Formula, Symmetry, System, lab value, Method, Remark, Result
TiIrO4, I-4m2, -, -, GGA-PBE, -, volume 12.3 Å³ per atom
WZ aluminium arsenide, -, "(10-10) face, film thickness 3.5 Å", AlAs (F-43m): ionisation energy 6 eV, r²SCAN, -, ionization potential 5.91 eV
MgCd3S4, P21/m, -, -, GGA-PBE, -, theoretical widest gap near the Fermi level 0.606 eV; theoretical gap between filled and empty levels 0.606 eV
CaCu5-type LaNi5, P6/mmm, "neutral Ni vacancy (6-fold site), 36-atom cell, La-rich", -, GGA-PBEsol, -, formation energy 0.57 eV
W2MoSi6, -, "(001) slab, film thickness ca. 10 Å, Miller indices {100} in the underlying tetragonal lattice, Hf substitution at the outermost W positions", -, GGA-PBE, -, density of states within about 0.2 eV of the Fermi level 0.448 states/eV per atom; spin polarisation near the Fermi level 19.43 %; largest spin moment on one atom 0.157 μB
moncheite (platinum ditelluride), -, "(10-10) face, film thickness 3.5 Å", -, LDA, doubtful: it includes the strain energy of another functional's geometry, surface energy 0.52 J/m²
AlIn, P4/mmm, "(101) surface, 5.1 Å film", -, GGA-PBE, -, surface energy 0.44 J/m²
GaAl2SbAs2, I-4m2, -, -, r²SCAN, -, lattice constant a 4.133 Å; lattice constant c 17.54 Å; density 4.382 g/cm³; mean distance to the nearest neighbour 2.508 Å; shortest distance between two atoms 2.483 Å
elemental rhodium, -, "neutral v(Rh), 27-site supercell", -, GGA-PBEsol, -, density of states within about 0.4 eV of the Fermi level 1.430 states/eV per atom
L12 Ag3Au, -, -, -, MACE-MPA-0 (machine-learned potential), -, energy of mixing from Au and Ag in the Fm-3m structure -42.72 meV/atom
Ru2CuAl6, C2/m, "(100) face, film thickness 16.7 Å", -, PET-MAD-S 1.6 (machine-learned potential), -, surface energy 1.55 J/m²
Cs2O, R-3m, "(11-20) surface, 6.4 Å film", "bulk Cs2O (R-3m): smallest direct gap 2.2 eV (powder, 4.2 K, optical absorption)", GGA-PBE, -, theoretical smallest direct gap 0.632 eV
WTeSe, Pm, "sheet, 1 layer", -, LDA, doubtful: the gap is so narrow that the bands may be crossed or inverted, theoretical band gap 0.05 eV
Na5C3N6, Im-3m, "P(C), 1/6 substitution", -, optB86b-vdW, doubtful: it includes the strain energy of another functional's geometry, substitution energy 1.09 eV
SnSi4C2Ge3, Cm, -, -, PET-OMAD-S (machine-learned potential), -, volume 17.3 Å³ per atom
α-dirhodium trioxide, -, "neutral v(Rh), 40-site supercell", -, r²SCAN, -, mean outward shift of the defect site's first shell of neighbours 0.096 Å; largest shift of a host atom 0.165 Å
TiMoSe2Te2, P3m1, -, -, rev-vdW-DF2, -, lattice constant a 3.495 Å; lattice constant c 13.37 Å
Fe3CoPdNi, Amm2, "(010) surface, 7.4 Å film", -, MACE-MPA-0 (machine-learned potential), -, surface energy 2.05 J/m²
scheelite-type calcium wolframate, -, -, "volume 13.02 Å³/atom (298 K, diffraction)", PET-OMAD-S (machine-learned potential), -, volume 12.8 Å³ per atom
SnSi2O6, C2, "Ga(Sn), 1/4 substitution", -, MACE-MPA-0 (machine-learned potential), -, substitution energy 0.38 eV
BC8 carbon, -, "Al(C), 1/32 substitution", -, r²SCAN, doubtful, substitution energy 4.98 eV
cubic perovskite CsHgF3, -, -, volume 19.09 Å³/atom (diffraction), GGA-PBE, -, volume 20.4 Å³ per atom
SrZn2Sb2, P-3m1, "neutral v(Sr), 30-site supercell, all Δμ = 0 relative to the elemental phases", -, PET-OMAD-S (machine-learned potential), -, formation energy 3.43 eV
AlSc4N5, I4/m, "(100) face, film thickness 13.9 Å", -, r²SCAN, -, surface energy 1.82 J/m²
A-lanthanum sesquioxide, -, "(0001) face, film thickness 6.0 Å", bulk La2O3 (P-3m1): band gap 6.0 eV, PBE+D3, -, theoretical band gap 4.06 eV
rock-salt stannous selenide, Fm-3m, "(110) face, film thickness 10.5 Å", -, GGA-PBE, doubtful: it includes the strain energy of another functional's geometry, surface energy 0.35 J/m²
AgO4I, I-42m, "(100) face, film thickness 5.2 Å", -, GGA-PBEsol, -, ionization potential 6.96 eV
SrAlGe, P-6m2, "(11-20) face, film thickness 6.5 Å", -, r²SCAN, doubtful: it includes the strain energy of another functional's geometry, surface energy 0.88 J/m²
Ga8Se5Te2S, -, ultrathin sheet, -, GGA-PBEsol, -, mean electron effective mass 0.18 electron masses
zinc-blende GaSb, F-43m, "(110) surface, 6.6 Å film", "ionisation energy 4.79 eV (single crystal, (110) face, 1x1 surface)", LDA, -, ionization potential 4.83 eV
ScNbO4, Pc, -, -, GGA-PBE, -, formation energy -2.99 eV per atom
ScInGa2O6, R3, "neutral O(i), 40-site supercell, all Δμ = 0 relative to the elemental phases", -, SevenNet-l3i5 (machine-learned potential), -, formation energy 1.99 eV